Computed values

crystal; space group; system; measured; method; remark; result
zinc monoxide (ZnO); P3m1, No. 156; -1.2% (0001) biaxial strain; ZnO (P63mc): highest zone-centre phonon = 552 cm⁻¹ (the silent B1 mode, at 10 K, by inelastic neutron scattering, on a single crystal); PET-OMat-S (machine-learned potential); without LO-TO splitting; highest zone-center phonon frequency 531 cm⁻¹
W3MoS4O4; Pm; -3% uniaxial strain along [100], other dimensions held; -; BEEF-vdW; -; "energy relative to the unstrained cell 14.89 meV/atom; uniaxial stress, positive in tension -10.00 GPa"
Pt₆SrB₂; P6/mmm, No. 191; -; -; SevenNet-0 (machine-learned potential); -; "elastic constant C44 13.69 GPa; Poisson's ratio (Hill average) 0.403"
Al₃GaN₄; P3m1, No. 156; under uniaxial strain of +1.2% in the [0001] direction; -; r²SCAN; -; volume 11 Å³ per atom
HgCd₃S₂Se₂; R3m, No. 160; -; -; SevenNet-0 (machine-learned potential); -; formation energy -0.5 eV per atom
bismuthinite (bismuth sulphide); Pnma, No. 62; under +1.2% shear between [010] and [100]; -; HSE06+D3; -; "energy relative to the unstrained cell 0.063 meV/atom; shear stress 0.048 GPa"
BaSbAs; P3m1; -; -; SevenNet-l3i5 (machine-learned potential); doubtful; formation energy -0.7 eV per atom
Sr₄N₂ClI; R3̄m, No. 166; -; -; r²SCAN; -; volume 25 Å³ per atom
Mg₅CaP₄; P3̄m1, No. 164; +2.4% (0001) biaxial strain; -; r²SCAN; -; "energy relative to the unstrained cell 10.90 meV/atom; mean in-plane stress, positive in tension 3.409 GPa"
Al₅PSb₄; I4̄, No. 82; -; -; GGA-PBEsol; -; static dielectric constant 13
WAlYS₆; P312, No. 149; -; -; LMBJ; -; mean electron effective mass 0.38 electron masses
VNaK₂O₈; I4̄2m, No. 121; -; -; GGA-PBEsol; -; calculated smallest direct gap 1.244 eV